{"compound": "ScCdGa", "space_group": "P6̄m2", "method": "MACE-MPA-0 (machine-learned potential)", "volume [Å^3/atom]": 20.0}
{"compound": "Pb₂Cd₂SSe₃", "space_group": "Cm", "system": "external pressure of 3 GPa", "method": "BEEF-vdW", "remark": "doubtful", "conduction-band effective mass [m0]": 0.21}
{"compound": "SnZnSSe", "space_group": "P3m1", "method": "GW (G0W0@PBEsol)", "computed E_gap [eV]": 1.52}
{"compound": "CuSnO₂", "space_group": "Imma", "method": "rVV10", "remark": "not the ground state", "formation energy [eV atom⁻¹]": -0.95}
{"compound": "Rb₃SbO₄", "space_group": "Imm2", "system": "using the Cs₃SbO₄ cell parameters", "method": "r²SCAN", "hole effective mass (harmonic mean over directions) [m0]": 4.213}
{"compound": "V₁₅Fe", "space_group": "Cmmm", "system": "external pressure of 4 GPa", "method": "GGA-PBEsol", "volume [Å^3/atom]": 12.5}
{"compound": "Pb4Sn3Te7", "space_group": "R3m", "system": "-1.2% biaxial strain in the (0001) plane", "method": "PET-OMat-S (machine-learned potential)", "volume [Å^3/atom]": 34.1}
{"compound": "sulphur dioxide", "space_group": "Aea2", "method": "r2SCAN+D3(BJ)", "remark": "doubtful", "volume [Å^3/atom]": 16.9, "experimental value": "volume = 18.45 Å³/atom (143 K, diffraction)"}
{"compound": "Ag₅HCl₄", "space_group": "I4/mmm", "method": "GGA-PBEsol", "ρ [g/cm³]": 6.087, "average nearest-neighbor distance ⟨dNN⟩ [Å]": 2.359, "lattice parameter a [Å]": 3.679, "cell length c [Å]": 27.50, "mean bond length between the Ag site and its 6 nearest neighbours [Å]": 2.662}
{"compound": "NaIn3As2Se2", "space_group": "P-4m2", "system": "on the lattice of CuIn3As2Se2", "method": "PBEsol+D3(BJ)", "conduction-band effective mass [m0]": 0.06}
{"compound": "C12H12S4", "space_group": "P21/c", "system": "at 6 GPa", "method": "TASK", "computed E_gap [eV]": 1.32}
{"compound": "FeBiO4", "space_group": "I41/a", "method": "vdW-DF-cx", "net magnetization [Bohr magnetons per atom]": 0.50}
{"compound": "SrMgZnF₆", "space_group": "P312", "system": "(0001) in-plane biaxial strain of -0.5%", "method": "HSE", "volume [Å^3/atom]": 14.1}
{"compound": "ScInAl₂N₄", "space_group": "Cmmm", "system": "external pressure of 3 GPa", "method": "HSE", "volume [Å^3/atom]": 10.2}
{"compound": "Mg2MnN3", "space_group": "P-1", "system": "-3% uniaxial strain along [001]", "method": "r²SCAN", "remark": "doubtful: the k-points may have missed a band edge, or a crossing of bands", "computed minimum vertical band gap [eV]": 0.816}
{"compound": "Cd₂SeTe", "space_group": "P3m1", "method": "optB88-vdW", "formation energy [eV atom⁻¹]": -0.48}
{"compound": "Li₄Ba₂SrCaP₄", "space_group": "C2/m", "system": "-0.75% strain applied along the [100] axis", "method": "GGA-PBEsol", "hole effective mass (harmonic mean over directions) [m0]": 0.222, "E(ε) − E(0) [meV/atom]": 0.236, "σ_uniaxial (tensile > 0) [GPa]": -0.410}
{"compound": "AgAlGeS₄", "space_group": "I4̄", "system": "-2% strain applied along the [001] axis", "method": "r²SCAN", "remark": "doubtful", "conduction-band effective mass [m0]": 1.69}
{"compound": "Ge2Bi2Se5", "system": "sheet, +1% biaxial strain in its plane", "method": "HSE", "remark": "doubtful: the cell may not be fully relaxed", "computed minimum vertical band gap [eV]": 1.165, "average in-plane stress (tensile positive) [N/m]": 1.728}
{"compound": "tungsten mononitride", "space_group": "P6₃mc", "method": "LDA", "DOS near EF (about ±0.2 eV) [states/eV per atom]": 0.703, "avg. Fermi velocity vF [10⁵ m/s]": 3.902}
{"compound": "PoAsBr", "space_group": "P3m1", "method": "vdW-DF-cx", "volume [Å^3/atom]": 28.8}
{"compound": "CsRb₃Pd₂H₈", "space_group": "P4̄", "system": "external pressure of 4 GPa", "method": "HSE", "conduction-band effective mass [m0]": 1.00}
{"compound": "ilmenite-type zinc metatitanate", "method": "BLYP", "conduction-band effective mass [m0]": 3.42}
{"compound": "Er₂CCl₂", "space_group": "P3̄m1", "method": "rVV10", "ρ [g/cm³]": 6.436, "average nearest-neighbor distance ⟨dNN⟩ [Å]": 2.614, "lattice parameter a [Å]": 3.693, "cell length c [Å]": 9.118, "mean bond length between the Er site and its 6 nearest neighbours [Å]": 2.638}
{"compound": "Pd₆NiBi", "space_group": "P4/mmm", "method": "PET-OMat-S (machine-learned potential)", "formation energy [eV atom⁻¹]": -0.10}
{"compound": "RbMgAgTe₂", "space_group": "Cmme", "method": "PET-MAD-S 1.6 (machine-learned potential)", "formation energy [eV atom⁻¹]": -0.89}
{"compound": "Nb₂TiSiC₄", "space_group": "P3m1", "method": "LDA", "DOS near EF (about ±0.2 eV) [states/eV per atom]": 0.454}
{"compound": "In₄NP₂As", "space_group": "I4̄2m", "method": "PET-OMat-S (machine-learned potential)", "remark": "doubtful: a label or description may not fit the structure that was computed", "total energy minus that of the Pmm2 configuration in which 29% of pairs are unlike [meV/atom]": -21.83}
{"compound": "La₃YIn₄", "space_group": "P4/mmm", "method": "r²SCAN", "lattice parameter a [Å]": 3.882, "cell length c [Å]": 15.82, "ρ [g/cm³]": 6.720, "average nearest-neighbor distance ⟨dNN⟩ [Å]": 3.357, "smallest first-neighbour distance of indium [Å]": 3.250, "longest In bond length in the first coordination shell [Å]": 4.124}
{"compound": "iron distannide", "space_group": "I4/mcm", "system": "(001) in-plane biaxial strain of -0.8%", "method": "WC", "net magnetization [Bohr magnetons per atom]": 0.47}
{"compound": "Au", "space_group": "Fm-3m", "system": "-1.5% biaxial strain in the (111) plane", "method": "AM05", "reflectance at 589 nm [%]": 54.38, "refractive index at a wavelength of 589 nm": 1.344, "extinction coefficient κ (λ = 589 nm)": 2.508, "refractive index at a wavelength of 193 nm": 1.898, "extinction coefficient κ (λ = 193 nm)": 1.362, "experimental value": "unstrained Au (Fm-3m): refractive index = 0.2 (at 600 nm, interference layer reflectometry)"}
{"compound": "Li2HfSSe2", "space_group": "C2/m", "method": "GGA-PBEsol", "lowest photon energy hν with α ≥ 10 μm⁻¹ [eV]": 1.926, "reflectance at 589 nm [%]": 32.92, "refractive index at a wavelength of 589 nm": 3.550, "extinction coefficient κ (λ = 589 nm)": 0.684, "refractive index at a wavelength of 193 nm": 1.996, "extinction coefficient κ (λ = 193 nm)": 1.832}